DFT results

| Compound | Space group | Functional | Result | observed |
|---|---|---|---|---|
| BeAg2GeTe4 | I-42m | MACE-MPA-0 (machine-learned potential) | formation energy per atom -0.15 eV per atom | - |
| Ti2NiAl8 intermetallic | P4/mmm | r2SCAN+SOC | cell volume per atom 15.3 Å³ per atom | - |
| Y2TiNiCu2Al3 | Amm2 | r2SCAN | density of states N(E) averaged over approximately E_F ± 0.2 eV 0.825 states/eV per atom | - |
| B8 MgTe | - | HSE12s | calculated E_gap 1.42 eV | MgTe (F-43m): band gap = 3.6 eV |
| ScTiZr6Cu4 intermetallic | I4mm | AM05 | density of states N(E) averaged over approximately E_F ± 0.4 eV 0.770 states/eV per atom | - |
| TaPt2 intermetallic | I4/mmm | PBEsol+SOC | density of states N(E) averaged over approximately E_F ± 0.2 eV 0.440 states/eV per atom; mean Fermi velocity ⟨v_F⟩ 4.734 10⁵ m/s | - |
| MgCaScIn intermetallic | F-43m | PBEsol | cell volume per atom 24.5 Å³ per atom | - |
| VW3 intermetallic | P4/mmm | PBEsol | ρ_0λ averaged over transport directions 9.579 10⁻¹⁶ Ω m²; ρλ perpendicular to the c-axis 9.724 10⁻¹⁶ Ω m²; ρ × λ parallel to the c axis 9.302 10⁻¹⁶ Ω m²; ν_VRH 0.301; isotropic aggregate V_P 5.345 km s⁻¹; v_t (polycrystal) 2.851 km s⁻¹ | - |